Computed values

Pd1 Pt1 Si1 (P-62m) ((0001) biaxial strain, ε = -0.5%) was studied in PBE, where its volume equals 14.7 Å³/atom.
Within r²SCAN, C2 Pt1 Rb2 (P-3m1) is found to have a volume of 26.3 Å³/atom. Experimentally, C2 Pt1 Rb2 (P-3m1) has a volume of 26.08 Å³/atom (diffraction).
Within PBE+U, Co2 F10 Rb1 Sc1 (Pmma) is found to have a volume of 13.5 Å³/atom.
Within LDA, Cu3 Ru1 (Pmmm) is found to have a volume of 11.6 Å³/atom.
Cr1 N3 Ti4 (P6₃/mmc) was studied in PET-OMat-S (machine-learned potential), where its volume equals 11.1 Å³/atom.
Ga1 Lu1 N3 Y1 (Imm2) (at 12 GPa) was studied in PET-OMat-S (machine-learned potential), where its volume equals 12.0 Å³/atom.
K2 Nb1 O6 Ta1 (Fm-3m) was studied in PBEsol, where its volume equals 12.7 Å³/atom.
Hf1 O4 Zr1 (P4/mmm) was studied in MACE-MPA-0 (machine-learned potential), where its volume equals 11.2 Å³/atom.
Within r²SCAN, C2 Si1 Ti1 (P3m1) ((0001) biaxial strain, ε = -1%) is found to have a volume of 11.6 Å³/atom.
Within PBEsol, MgSiP2 (Pna21) is found to have a volume of 20.8 Å³/atom. In experiments on MgSiP2 (I-42d), the volume is 20.65 Å³/atom (diffraction).
Mo1 Ru1 (R-3m) was studied in PET-OMat-S (machine-learned potential), where its volume equals 14.8 Å³/atom.
Within PBEsol, Al1 Au1 Pd6 (P4/mmm) is found to have a volume of 14.7 Å³/atom.